Calculated properties

CaAsTe₃ (R-3, No. 148); HSE06@PBE; calculated bandgap energy 1.40 eV
Nb₂Cd₃Sb₃P (R3m, No. 160); LAK; calculated bandgap energy 0.00 eV
ZrTiSi2 (P21/m), (100) surface, 15.4 Å film; GGA-PBEsol; calculated bandgap energy 0.00 eV
MgS (magnesium sulfide) (P6₃mc, No. 186), (10-10) slab, film thickness 7.0 Å; GGA-PBE; calculated bandgap energy 2.77 eV
LaSO (Cmce), (110) surface, 10.7 Å film; r²SCAN; calculated bandgap energy 2.21 eV; vs observed: bulk LaSO (Cmce): band gap = 2.56 eV (powder, diffuse reflectance)
InI (indium(I) iodide), (001)-oriented film, with a thickness of about 12 Å; HSEsol; calculated bandgap energy 1.95 eV
Ga₃PAs₂ (Imm2, No. 44), (100) slab, film thickness 7.9 Å; HSE06@PBE; calculated bandgap energy 1.71 eV
MnGeCl6 (R3), sheet, 2 layers; GGA-PBEsol; calculated bandgap energy 0.72 eV
Al₅InTeSe₃S₂, 2D sheet; GGA-PBEsol; calculated bandgap energy 1.59 eV
InAl₂Sb₃ (P3m1, No. 156), (11-20) slab, film thickness 6.7 Å; PBEsol+D3; calculated bandgap energy 0.17 eV
gamma-GaSe (R3m), sheet, 4 layers; LDA; calculated bandgap energy 0.90 eV; vs observed: GaSe (R3m): band gap = 3.5 eV (film, doped, 1 layer, 77 K, Scanning tunnelling spectroscopy)
monoclinic indium niobate, (001) slab, film thickness 5.2 Å; HSE06@PBE; calculated bandgap energy 4.41 eV
CdFeBr4 (C2/m); r2SCAN+rVV10; calculated bandgap energy 0.63 eV
In₂AlP₂As (P3m1, No. 156); HSE06@PBE; calculated bandgap energy 1.13 eV
hcp lithium, (0001) slab, film thickness 12.7 Å; LDA; calculated bandgap energy 0.00 eV; vs observed: bulk Li (phase not stated): band gap = 0 eV (a metal, no gap)
InAlO₃ (R3c, No. 161); vdW-DF-cx; calculated bandgap energy 2.44 eV
ZrSi₂N₄ (P2₁/m, No. 11); PBE0@PBE; calculated bandgap energy 3.97 eV
rutile magnesium fluoride, (110) slab, film thickness 9.8 Å; HSE06@PBE; calculated bandgap energy 8.12 eV; vs observed: bulk MgF2 (P42/mnm): band gap = 12.4 eV (reflectance)
ZrGeO₄ (zirconium germanate) (Cmmm, No. 65), (010) slab, film thickness 13.4 Å; r²SCAN; calculated bandgap energy 1.83 eV
Ta₃Hf₃Sb₂ (Pmm2, No. 25); GGA-PBE; calculated bandgap energy 0.00 eV
ScSb₃STe₅, 2D sheet; HSE (remark: doubtful: the step to a band edge, which was taken from another method's bands, may not hold here); calculated bandgap energy 1.08 eV
ordered GaP₀.₁₂₅As₀.₈₇₅ (Cm, No. 8); GGA-PBE; calculated bandgap energy 0.30 eV
ordered MoS₁.₅Se₀.₅, 2D sheet; HSE06@PBE; calculated bandgap energy 2.24 eV
W₂MoN₃ (P1, No. 1); HSE; calculated bandgap energy 0.00 eV
cooperite (platinum(II) sulfide), (101) slab, film thickness 12.1 Å; HSE06@PBE; calculated bandgap energy 1.35 eV; vs observed: bulk PtS (P42/mmc): optical gap = 0.8 eV (300 K, direct)
CePt₂Si₂ (P4/nmm, No. 129), (100) slab, film thickness 8.4 Å; GGA-PBEsol; calculated bandgap energy 0.00 eV; vs observed: bulk CePt2Si2 (CaBe2Ge2 type, P4/nmm): band gap = 0 eV (a metal, no gap)
HfZrSiGeO₈ (P2, No. 3); HSE; calculated bandgap energy 4.93 eV
PbCl₂ (lead chloride) (Fm-3m, No. 225); HSE; calculated bandgap energy 4.34 eV; vs observed: PbCl2 (Pnma): band gap = 4.86 eV (probably a direct gap, at an unstated temperature, from optical spectra, on microcrystals embedded in NaCl)
Hf₃SiO₈ (Cmmm, No. 65), (100) slab, film thickness 9.9 Å; PBE0@PBE; calculated bandgap energy 4.46 eV
ScIn₂AlN₄, (010)-oriented film, ca. 8 Å thick, in the ordered crystal's own setting, outermost N sites occupied by As; HSEsol; calculated bandgap energy 1.88 eV
MgZn₂S₃ (Cc, No. 9), (010) slab, film thickness 11.5 Å; LDA; calculated bandgap energy 2.60 eV
Ga₂AlSbAs₂ (Imm2, No. 44); revTPSS; calculated bandgap energy 0.61 eV